Calculated properties

Crystal & Symmetry & System & Method & Remark & Theoretical min. direct gap [eV] & expt. \\
\hline
RbBiF4 & R-3m & same cell size and shape as KBiF4 & DFT-LDA & - & 4.570 & - \\
ordered Mg0.2Zn0.8O & R-3m & - & WC & - & 1.168 & Mg0.2Zn0.8O (alloy, Fm-3m): smallest direct gap 4.73 eV (film, abstract says band gap) \\
zinc-blende Si0.5Ge0.5 & F-43m & -1% axial strain in the [111] direction & GW (G0W0 from PBE) & - & 2.446 & - \\
Na2Be3S4 & P-6m2 & -1.2% biaxial strain in the (0001) plane & GGA-PBEsol & - & 2.290 & - \\
elpasolite-type Cs2AgInF6 & - & - & PW91 & - & 2.059 & - \\
ordered SnS0.5Se0.5 & - & 2D sheet, same cell size and shape as Pb2SSe & GGA-PBEsol & doubtful: the k-points may have missed a band edge, or a crossing of bands & 1.092 & - \\
ordered Hf0.25Ti0.75O2 & Cmmm & +1.5% (100) biaxial strain & GLLB-SC & - & 4.036 & - \\
tellurium (Te) & P3_121 & - & HSE06@PBE & - & 0.728 & band gap 0.33 eV (hexagonal) \\
Cs2NaLuCl6 & Fm-3m & same cell size and shape as Cs2NaLaCl6 & PBE0@PBE & - & 7.060 & - \\
β-indium triiodide & - & -1.5% (001) biaxial strain & DFT-LDA & - & 1.707 & - \\
aluminium sulphide (Al2S3) & Cc & same cell size and shape as Ga2S3 & HSE06@PBE & - & 3.848 & unstrained Al2S3 (P61): band gap 4.1 eV \\
ordered Sn0.5Si0.5O2 & F-43m & 1.5 GPa & GW (G0W0 from LDA) & - & 6.308 & - \\
ordered Cd0.5Zn0.5In2O4 & F-43m & +0.75% axial strain in the [001] direction & HSE06@PBE & - & 2.624 & - \\
beta-trimagnesium diarsenide & P-3m1 & - & GGA-PBE & - & 0.973 & Mg3As2 (cubic, Ia-3): band gap 2.6 eV \\
GeSc2Se2Te2 & Imm2 & 2 GPa & GGA-PBE & doubtful: the gap is so narrow that the bands may be crossed or inverted & 0.424 & - \\
Pb2CdTe3 & P-3m1 & - & GGA-PBE & - & 0.814 & - \\
ordered SrZr0.25Ti0.75O3 & Pmmm & - & r²SCAN0 & - & 4.662 & - \\
TiPtGe & F-43m & same cell size and shape as HfPtGe & GW (G0W0 from PBE) & - & 1.592 & - \\
bismuth(III) bromide (BiBr3) & P-3 & - & HSE06@PBE & - & 3.585 & - \\
ordered Mg0.5Zn0.5O & R-3m & -3% (0001) biaxial strain & r²SCAN & - & 3.892 & Mg0.5Zn0.5O (alloy, P63mc): band gap 4.5 eV (film) \\
ZrSi2O6 & C2 & -1% axial strain in the [100] direction & HSE06@PBE & - & 7.094 & - \\
Li2HN & R3m & - & GGA-PBEsol & - & 2.618 & - \\
TaVO5 & I4mm & same cell size and shape as TaNbO5 & HSE & - & 1.153 & - \\
NaLiBa2Sb2 & P-62m & - & PBE+D3(BJ) & - & 0.736 & - \\